First-principles data

| compound | space group | system | functional | remark | result | measured |
|---|---|---|---|---|---|---|
| BiSbO4 | P-4m2 | - | PBE | - | DOS within ~0.2 eV of EF 0.261 states/eV per atom | - |
| NiAs-type CrTe | - | applied [1-100]–[0001] shear of +5.4% | PBEsol | - | DOS within ~0.2 eV of EF 0.584 states/eV per atom; spin polarisation of the electronic states near the Fermi level 41.81 %; largest single-site spin moment (m_max) 3.576 Bohr magnetons | unstrained CrTe (NiAs type, P63/mmc): ordered moment 2.45 μB (for Cr) |
| rock-salt SnSb | #225 | [001] axis strained uniaxially by -1% | r²SCAN | - | DOS within ~0.2 eV of EF 0.384 states/eV per atom; mean carrier speed at the Fermi energy 14.49 10⁵ m/s; E_strain 1.133 meV per atom; σ (uniaxial, tension positive) -1.337 GPa | - |
| LiLaPbP2 | Pmmm | - | PBEsol | - | DOS within ~0.2 eV of EF 0.284 states/eV per atom | - |
| PtNi5Al2 | R-3m | on the lattice of PtCu5Al2 | PBE | doubtful | DOS within ~0.2 eV of EF 0.849 states/eV per atom | - |
| Ti3WIrCu5 | #38 | P = 2 GPa | r²SCAN+rVV10 | - | DOS within ~0.2 eV of EF 0.631 states/eV per atom | - |
| Mo | Im-3m | - | r²SCAN | - | DOS within ~0.2 eV of EF 0.572 states/eV per atom; mean carrier speed at the Fermi energy 8.198 10⁵ m/s | - |
| TaNbCN | #160 | -2% biaxial strain parallel to (10-10) | PBEsol | - | DOS within ~0.2 eV of EF 0.303 states/eV per atom; mean carrier speed at the Fermi energy 7.780 10⁵ m/s; E_strain 17.95 meV per atom; average of the two in-plane principal stresses (tension taken as positive) -13.10 GPa | - |
| Mg2SbSe2 | #194 | - | PBE+D3(BJ) | doubtful | DOS within ~0.2 eV of EF 0.654 states/eV per atom | - |
| NbWSi4 | #38 | +1.2% biaxial strain parallel to (010) | PBE | - | DOS within ~0.2 eV of EF 0.595 states/eV per atom; average of the two in-plane principal stresses (tension taken as positive) 3.320 GPa | - |
| Sr2N | #166 | [0001] axis strained uniaxially by -0.5% | PBEsol | - | DOS within ~0.2 eV of EF 0.332 states/eV per atom; mean carrier speed at the Fermi energy 4.541 10⁵ m/s; E_strain 0.129 meV per atom; σ (uniaxial, tension positive) -0.227 GPa | - |
| Ag6SnBi | #25 | - | r²SCAN | - | DOS within ~0.2 eV of EF 0.236 states/eV per atom | - |
| InSb | Pmmn | -0.5% biaxial strain in the (100) plane | r²SCAN | - | DOS within ~0.2 eV of EF 0.590 states/eV per atom; mean carrier speed at the Fermi energy 7.979 10⁵ m/s | - |
| L12 ScAl3 | - | - | PBEsol | - | DOS within ~0.2 eV of EF 0.329 states/eV per atom; mean carrier speed at the Fermi energy 7.154 10⁵ m/s; Hill shear modulus 73.26 GPa; polycrystalline Young's modulus (Hill) 173.5 GPa; elastic stiffness constant C11 184.8 GPa; elastic stiffness constant C12 44.97 GPa | shear modulus 68 GPa, Young's modulus 166 GPa (295 K) |
| PdAuSn8 | #21 | -2.25% biaxial strain parallel to (001) | PBEsol | - | DOS within ~0.2 eV of EF 0.361 states/eV per atom; average of the two in-plane principal stresses (tension taken as positive) -3.341 GPa | - |
| PbGeMo2Te6 | R3 | +2% biaxial strain in the (0001) plane | rev-vdW-DF2 | - | DOS within ~0.2 eV of EF 0.422 states/eV per atom; spin polarisation of the electronic states near the Fermi level 76.12 %; largest single-site spin moment (m_max) 1.904 Bohr magnetons; E_strain 4.846 meV per atom; average of the two in-plane principal stresses (tension taken as positive) 1.408 GPa | - |
| Zr2CN | R-3m | on the lattice of Ti2CN | optB88-vdW | - | DOS within ~0.2 eV of EF 0.210 states/eV per atom; mean carrier speed at the Fermi energy 9.240 10⁵ m/s | - |
| YTiFe4 | #216 | cell parameters taken from YHfFe4 | LDA | doubtful | DOS within ~0.2 eV of EF 0.943 states/eV per atom; spin polarisation of the electronic states near the Fermi level 10.22 %; largest single-site spin moment (m_max) 1.717 Bohr magnetons | - |
| RuNiAl2 | #123 | - | r²SCAN | - | DOS within ~0.2 eV of EF 0.330 states/eV per atom; mean carrier speed at the Fermi energy 5.508 10⁵ m/s; Hill shear modulus 114.4 GPa; polycrystalline Young's modulus (Hill) 286.8 GPa; elastic stiffness constant C11 314.6 GPa; elastic stiffness constant C12 137.8 GPa | - |
| CoGa | #166 | - | PBE | - | DOS within ~0.2 eV of EF 0.747 states/eV per atom; mean carrier speed at the Fermi energy 3.820 10⁵ m/s; spin polarisation of the electronic states near the Fermi level -43.04 %; largest single-site spin moment (m_max) 0.767 Bohr magnetons | - |
| YMoSi | #129 | cell parameters taken from YMnSi | r²SCAN | - | DOS within ~0.2 eV of EF 0.861 states/eV per atom | - |
| WMo5 | #12 | - | WC | - | DOS within ~0.2 eV of EF 0.587 states/eV per atom | - |
| YNi2Si2 | #139 | P = 4 GPa | PBEsol | - | DOS within ~0.2 eV of EF 0.597 states/eV per atom | - |
| Fe3SO6 | #146 | P = 15 GPa | rSCAN | - | DOS within ~0.2 eV of EF 0.697 states/eV per atom; spin polarisation of the electronic states near the Fermi level -31.11 %; largest single-site spin moment (m_max) 3.829 Bohr magnetons | - |